Computed values

Calculations on MnF2 (Pca21) with r²SCAN+U yield a calculated bandgap of 3.97 eV. As measured, MnF2 (rutile, P42/mnm) has a band gap of 9.0 eV.

Calculations on Cd7ZnTe8 (F-43m) with HSE06 yield a calculated bandgap of 1.61 eV.

With HSE06, we obtain for AlFeKH₆ (C2/m, No. 12) a calculated bandgap of 4.05 eV.

Calculations on SnGaInZnP₄ (I4̄, No. 82) with HSE06+D3 yield a calculated bandgap of 2.04 eV.

With HSE06, we obtain for HfLuCN (P4/mmm, No. 123) a calculated bandgap of 0.00 eV.

Calculations on anti-B-sesquioxide-type Mg3N2 (C2/m) with r²SCANh yield a calculated bandgap of 2.82 eV. In experiments on Mg3N2 (Ia-3), the band gap is 2.8 eV.

Calculations on AlInAg₂Te₄ (Pmn2₁, No. 31) with HSE06 yield a calculated bandgap of 1.09 eV.

With r2SCAN, we obtain for Zr₄Hf₂KAs₃Te₆ (C2/m, No. 12) a calculated bandgap of 0.00 eV.

Calculations on La₄RaSi₃O₁₃ (P6₃, No. 173) with r2SCAN yield a calculated bandgap of 5.12 eV.

Calculations on CuBiBaSe₃ (Pnma, No. 62) with HSE06 yield a calculated bandgap of 1.48 eV.

With HSE06, we obtain for Be₂Si₇S₁₆ (I4̄2m, No. 121) a calculated bandgap of 3.22 eV.

Calculations on BiAsSe₂S (R3m, No. 160) with rev-vdW-DF2 yield a calculated bandgap of 0.26 eV.